Computed values

## Zr2BAs in Cmcm
PET-OMat-S (machine-learned potential) results
volume: 17.0 Å³/atom

## simple cubic Si, under biaxial strain of +1.5% in the (001) plane
PET-MAD-S 1.6 (machine-learned potential) results
volume: 16.1 Å³/atom
experiment: unstrained Si (Fd-3m): volume = 20.02 Å³/atom (300 K, diffraction)

## Co5In2Ni in R3m, +2% biaxial strain in the (10-10) plane
PET-OMat-S (machine-learned potential) results
volume: 14.0 Å³/atom

## PbSnHgTe3 in Imm2
PET-OMat-S (machine-learned potential) results
volume: 32.4 Å³/atom

## Fr3RbBrCl3 in Amm2
GGA-PBEsol results
volume: 42.8 Å³/atom

## MoGa in Pm-3m
GGA-PBEsol results
volume: 14.7 Å³/atom

## W3MoO12 in I4mm
PET-MAD-S 1.6 (machine-learned potential) results
volume: 14.0 Å³/atom

## NbW4Mo5 in P4/mmm, -2% strain applied along the [001] axis
PET-MAD-S 1.6 (machine-learned potential) results
volume: 15.9 Å³/atom

## Rb2InH5 in P4/mmm
DFT-LDA results
volume: 17.9 Å³/atom

## LiCd2InSe4 in I-42m
HSE results
volume: 27.7 Å³/atom

## TaHf6 in I4/mmm
PET-MAD-S 1.6 (machine-learned potential) results
volume: 21.8 Å³/atom

## Ge7SiC4 in P3m1
SCAN+rVV10 results
volume: 15.0 Å³/atom

## Ag2CuInS4 in Aem2
r²SCAN results
volume: 21.9 Å³/atom

## Zr4CoNiGe2Si2 in Cm
PET-OMat-S (machine-learned potential) results
volume: 16.5 Å³/atom

## alpha-SrSiO3 in C2/c, under biaxial strain of -0.5% in the (010) plane
MACE-MPA-0 (machine-learned potential) results
volume: 15.4 Å³/atom
experiment: unstrained SrSiO3 (C2/c): volume = 14.92 Å³/atom (293 K, diffraction)

## NaZnSb in P4/nmm
MACE-MPA-0 (machine-learned potential) results
volume: 25.3 Å³/atom
experiment: volume = 24.61 Å³/atom (diffraction)

## Y2TaNbSi2 in P-4m2
SCAN results
volume: 20.6 Å³/atom

## KGaBr6 in P1
r²SCAN results
volume: 37.6 Å³/atom

## MgTiF6 in P-31c
r²SCAN results
volume: 12.0 Å³/atom

## corundum-type In2O3, -3% strain applied along the [1-100] axis
r²SCAN results
volume: 12.7 Å³/atom
experiment: unstrained In2O3 (R-3c): volume = 12.61 Å³/atom (diffraction)

## Hf2FeAl in P4/mmm
GGA-PBEsol results
volume: 16.7 Å³/atom

## ZnSiPAs in Cc
r²SCAN results
volume: 20.1 Å³/atom

## LiYI4 in P2/m
rev-vdW-DF2 results
volume: 36.6 Å³/atom

## C8H4N2Se2 in P2_1/c, at p = 1.5 GPa
rVV10 results
volume: 11.4 Å³/atom

## Ag2AlBiO4 in P2/m
SevenNet-0 (machine-learned potential) results
volume: 14.7 Å³/atom

## Ti8Pt in I4/mmm
SevenNet-0 (machine-learned potential) results
remark: doubtful: it relaxed to a cell whose proportions differ from the given one's by over 8%
volume: 16.6 Å³/atom

## Nb2CoIrSi2 in P-4m2
HSE results
volume: 15.7 Å³/atom

## Li2YScTe4 in Cmmm
GGA-PBEsol results
volume: 25.9 Å³/atom

## CeCuO3 in R-3c
r²SCAN results
volume: 11.4 Å³/atom

## C8H8N4O2 in P2_1/c, at p = 1.5 GPa
r2SCAN+D3(BJ) results
volume: 8.1 Å³/atom
experiment: C8H8N4O2 (P21/c) at ambient pressure: volume = 8.95 Å³/atom (100 K, diffraction)

## Ba2AlGaSn2H2 in P3m1, +0.75% strain applied along the [0001] axis
r²SCAN results
volume: 24.5 Å³/atom

## K2GeF6 in P-3m1, +2.4% biaxial strain in the (0001) plane
vdW-DF-cx results
volume: 15.2 Å³/atom
experiment: unstrained K2GeF6 (P-3m1): volume = 14.13 Å³/atom (diffraction)